DFT results

compound	symmetry	system	experimental value	functional	result
YIn3Cl6	P21/c	-	-	G0W0 with the Bethe-Salpeter equation (from r²SCAN)	energy of the lowest direct exciton by G0W0 and the Bethe-Salpeter equation 4.16 eV; calculated binding energy of the exciton that the optical gap counts 0.61 eV
CaZn2P2	P-3m1	start: r²SCAN	-	G0W0 from r²SCAN	least direct gap by G0W0 from r2SCAN 2.04 eV; excess of the least direct gap over the band gap by G0W0 from r2SCAN 0.30 eV
LaCrGe3	P63/mmc	-	ordered moment = 1.22 μB (for Cr, by neutron diffraction), saturation moment per atom = 0.25 μB (hexagonal)	r2SCAN meta-GGA	largest atomic moment 2.79 μB; magnetisation 0.00 T; size of the spin polarisation at Fermi level 0.0 %; lead of parallel spins over the best other order -58 meV per magnetic atom
MgSiF6	P42nm	-	-	r2SCAN meta-GGA	magnetic moment 0.00 μB per atom
RbNbN2	P41212	-	-	DFT (PBE)	density 4.21 g/cm³; energy above competing phases -165 meV/atom; cohesive energy 5.38 eV/atom
Mn3B	Cmcm	-	-	r2SCAN meta-GGA	largest atomic moment 2.94 μB; magnetisation 0.00 T; size of the spin polarisation at Fermi level 0.0 %; lead of parallel spins over the best other order -215 meV per magnetic atom
BeGeN2	I-42d	-	-	HSE06 hybrid DFT	volume 9.1 Å³ per atom
RbPd3Tl	R-3m	-	-	r2SCAN meta-GGA	volume 31.0 Å³ per atom
BaB2Se6	Cmce	-	-	HSEsol	magnetic moment 0.00 μB per atom
Ba7O2(O2)5	I4/mmm	-	-	GW (G0W0 from HSE06)	calculated band gap 3.96 eV
SrCrF4	Cmc21	-	-	r²SCAN+rVV10	shear modulus 21.2 GPa; Young's modulus 57.5 GPa
BaCa2Cd5Zn	C2/m	-	-	r2SCAN meta-GGA	magnetic moment 0.00 μB per atom
manganese fluorosilicate	R-3	-	-	HSE06 hybrid DFT	formation energy -3.20 eV per atom
Fe2ZrSb	Fm-3m	-	-	r2SCAN meta-GGA	formation energy -0.11 eV per atom
Cs2LaBr5	P21/m	-	-	r²SCAN+rVV10	volume 41.4 Å³ per atom
Cs3CdCl5	I4/mcm	-	-	DFT (PBE)	density 3.30 g/cm³; energy above competing phases 3 meV/atom; cohesive energy 2.87 eV/atom